DFT results

Experiment gives unstrained YS (Fm-3m) a shear modulus of 48.88 GPa (single crystal, isotropic average of ultrasonic single-crystal elastic constants), a Young's modulus of 125.5 GPa (single crystal, isotropic average of ultrasonic single-crystal elastic constants), a C11 of 250 GPa, a C12 of 20 GPa, a C44 of 30 GPa and a Poisson's ratio of 0.284 (single crystal, isotropic average of ultrasonic single-crystal elastic constants).
Task: estimate the PET-OMat-S (machine-learned potential) result for YS (space group No. 225) (same cell size and shape as ScS).
Answer: VRH shear modulus G 49.67 GPa, modulus of elasticity (Hill average) 136.8 GPa, elastic tensor component C$_{11}$ 454.2 GPa, elastic tensor component C$_{12}$ 51.73 GPa, elastic tensor component C$_{44}$ 8.48 GPa and ν$_{H}$ 0.377